| formula | symmetry | theory | result | experimental value |
|---|---|---|---|---|
| rhombohedral CdCs4As2 | #166 | hybrid DFT (HSE06) | calculated band-gap energy 1.15 eV | - |
| cubic ZnAgMgGd | #216 | DFT (PBE) | bulk elastic modulus 59 GPa | - |
| triclinic ReAlBeO6 | #1 | r²SCAN+rVV10 | formation enthalpy -2.36 eV per atom | - |
| orthorhombic AgKPO4 | #49 | DFT (r2SCAN) | atomic volume 17.4 Å³ per atom | - |
| orthorhombic RuSrO3 | - | DFT (r2SCAN) | formation enthalpy -2.05 eV per atom | - |
| tetragonal Nd3LaGe2S2 | #139 | r²SCAN+rVV10 | formation enthalpy -1.72 eV per atom | - |
| monoclinic VCr2O6 | #4 | r²SCAN+U | density ρ 4.77 g/cm³; energy relative to competing phases 29 meV per atom; total density of states (TDOS) at E_F 0.06 per eV per atom | - |
| LiNbO3-type ZnPbO3 | #161 | hybrid DFT (HSE06) | calculated minimum vertical gap between the valence and conduction bands 1.18 eV | - |
| cubic YbRbH3 | #221 | DFT (PBE) | calculated band-gap energy 0.00 eV | - |
| tetragonal HfAcLiO4 | #129 | DFT (r2SCAN) | net magnetic moment μ 0.00 μB per atom | - |
| TlPbCl3 | Cmcm | an optimally tuned hybrid with spin-orbit coupling | calculated band-gap energy 4.00 eV | - |
| orthorhombic AlCoO4H2 | #26 | a learned potential, on a structure that the potential relaxed and DFT didn't | volume of the MLFF-optimized structure without DFT optimization 7.91 Å³ per atom; MLIP formation energy (MLIP-relaxed structure, no DFT relaxation) -1.930 eV per atom; energy relative to competing phases from a machine-learning potential, on a geometry optimized with the potential but not with DFT 21 meV per atom | - |
| tetragonal CuMgAs | #129 | HSEsol | atomic volume 16.1 Å³ per atom | volume 16.31 Å³/atom (diffraction) |
| Na2SrBi2O5 | P1 | hybrid DFT (HSE06) | calculated minimum vertical gap between the valence and conduction bands 3.24 eV | - |
| tetragonal Co2CrTaAs2 | #122 | DFT (PBE) | maximum local moment m_max 2.80 μ_B; μ_0M_s 0.39 T; unsigned degree of spin polarisation at E_F 100 %; magnetic energy difference ΔE = E_other − E_FM (lowest-energy other order) 73 meV per magnetic atom | - |
| orthorhombic Mn2S3O12 | #60 | r²SCAN+U | formation enthalpy -1.65 eV per atom | Mn2S3O12 (phase not stated): formation enthalpy -635 kcal/mol (298 K) |
| Ag2Bi2SeS3 | R-3m | hybrid DFT (HSE06) | calculated band-gap energy 1.25 eV | - |
| Ca2BrClF2 | P4mm | hybrid DFT (HSE06) | calculated minimum vertical gap between the valence and conduction bands 6.79 eV | - |
| orthorhombic FeLa3SrLiO8 | #38 | r²SCAN+U | density ρ 6.29 g/cm³; energy relative to competing phases -27 meV per atom | - |
| YbO | Fm-3m | hybrid DFT (HSE06) | formation enthalpy -2.84 eV per atom | - |
| hexagonal NbTa2N3 | #189 | the learned potential PET-MAD | energy of the lowest competing structure found relative to the crystal (both relaxed with a machine-learned potential only) 3 meV per atom | - |
| cubic CuLaO3 | #204 | DFT (r2SCAN) | calculated minimum vertical gap between the valence and conduction bands 0.94 eV | - |
| hexagonal NbRbCl3 | #187 | hybrid DFT (HSE06) | calculated band-gap energy 2.02 eV | - |
| tetragonal ScAgSe2 | #109 | r²SCAN+rVV10 | net magnetic moment μ 0.00 μB per atom | - |